Calculated properties

When GeBi3SbTe7 (space group No. 156) is calculated with r2SCAN (remark: doubtful: it includes the strain energy of another functional's geometry), the ΔHf is -0.18 eV per atom. When hexagonal La2O3 is calculated with PET-OMAD-S (machine-learned potential) (remark: doubtful: it relaxed to a cell whose proportions differ from the given one's by over 8%), the atomic volume is 15.8 A^3/atom. When La2O3 (Ia-3) is measured, the volume is 18.62 Å³/atom (diffraction). We ran WC on the rhenium cobalt silicide Re2CoSi (space group No. 216) and found that its density of electronic states g(E) within roughly 0.2 eV on either side of the Fermi level is 0.675 states/eV per atom, its average Fermi velocity is 2.930 10⁵ m/s, its spin polarisation near the Fermi level is -18.08 % and its highest spin moment of any atom is 1.420 Bohr magnetons. When LiHS (space group No. 40) is calculated with PBEsol+D3(BJ) (remark: doubtful: it includes the strain energy of another functional's geometry), the ΔE relative to Pcca is 0.160 meV/atom. When ZrN (space group P63/mmc) (started as P-3m1) is calculated with PBE, the ΔHf is -1.76 eV per atom. When ZrN (fcc metal lattice, Fm-3m) is measured, the formation enthalpy is -365.3 kJ/mol (298 K). We ran HSE06 on TlBiSe2 (space group R-3m) (at 3 GPa) and found that its calculated energy gap is 0.32 eV. When intermetallic CoCuAl2 (space group No. 123) (uniaxial strain ε = +1.5% along [001]) is calculated with PBE, the total magnetic moment per atom is 0.11 Bohr magnetons per atom. When IrCo (space group R-3m) (+0.8% uniaxial strain along [11-20]) is calculated with AM05 (remark: not the ground state), the total magnetic moment per atom is 0.72 Bohr magnetons per atom. When intermetallic CdAl (space group No. 227) is calculated with rSCAN, the average Fermi velocity is 12.94 10⁵ m/s. When ordered Ge0.25Sn0.75O (space group No. 99) is calculated with rev-vdW-DF2, the density is 6.020 g/cm^3, the mean nearest-neighbour distance is 2.192 angstrom, the a-axis lattice constant is 3.788 angstrom, the c-axis lattice parameter is 9.475 angstrom and the average distance from the Ge site to its 4 nearest neighbors is 2.127 angstrom. We ran LAK on TaCr4C5 (space group R-3m) (spins ferromagnetic) (remark: doubtful: it includes the strain energy of another functional's geometry) and found that its ΔHf is 0.12 eV per atom. We ran PBE on the titanium vanadium oxide TiVO4 (space group No. 119) (uniaxial strain ε = +1.2% along [001]) and found that its density of electronic states g(E) within roughly 0.2 eV on either side of the Fermi level is 0.554 states/eV per atom, its spin polarisation near the Fermi level is 96.16 %, its highest spin moment of any atom is 0.791 Bohr magnetons, its strain energy is 0.522 meV/atom and its tension-positive uniaxial stress is 1.080 GPa. When HfSSe (space group No. 156) ((0001)-plane biaxial strain: -3.6%, cell clamped out of plane) is calculated with rev-vdW-DF2, the strain energy is 32.76 meV/atom and the average in-plane stress (tensile positive) is -6.667 GPa. We ran PET-OMAD-S (machine-learned potential) on Be2Zn3Se2Te3 (space group R3m) (remark: without LO-TO splitting) and found that its highest phonon wavenumber at q = 0 (without LO–TO splitting) is 533 cm⁻¹. We ran PBEsol on GeSi2O6 (space group C222) (+3% biaxial strain in the (001) plane) (remark: doubtful) and found that its hole conductivity effective mass (directional harmonic mean) is 2.829 m0. When ordered Mg0.5Zn0.5O (space group No. 8) ((001)-plane biaxial strain: +1.5%, cell clamped out of plane) is calculated with PBEsol, the calculated minimum direct band gap is 1.770 eV. In the lab, Mg0.5Zn0.5O (alloy, P63mc) shows a band gap of 4.5 eV (film). We ran PBE on KBa4Sb3O (space group I4/mcm) and found that its atomic volume is 37.1 A^3/atom. When In3PAs2 (space group Cmc21) is calculated with PET-MAD-S 1.6 (machine-learned potential), the G_Hill is 27.70 GPa, the Young's modulus (Voigt–Reuss–Hill average) is 71.88 GPa, the Poisson's ratio νH in the Hill approximation is 0.297, the empirical-model Hv is 4.183 GPa, the polycrystalline longitudinal sound velocity is 4.262 km s⁻¹ and the polycrystalline transverse sound velocity is 2.289 km s⁻¹. We ran PBE on the lithium cobalt iron germanide LiCo3Fe3Ge4 (space group No. 160) ((11-20) plane strained biaxially by +1%) and found that its atomic volume is 12.8 A^3/atom. We ran GFN1-xTB (tight binding) on ordered Zr0.25Ti0.75Se2 (space group No. 115) and found that its atomic volume is 23.0 A^3/atom. We ran r2SCAN on WNbCN (space group Pm) and found that its ΔHf is -0.41 eV per atom. We ran HSE06@PBE on ordered AlP0.75As0.25 (space group No. 115) and found that its calculated energy gap is 2.16 eV. We ran PBEsol on the hafnium ruthenium titanium oxide HfRu2TiO8 (space group No. 25) (constrained to the HfZr2TiO8 lattice) and found that its mean nearest-neighbour distance is 2.088 angstrom and its average distance from the Ru site to its 4 nearest neighbors is 2.107 angstrom. When the hafnium titanium nitride Hf2TiN3 (space group No. 164) is calculated with WC, the density of electronic states g(E) within roughly 0.2 eV on either side of the Fermi level is 0.352 states/eV per atom.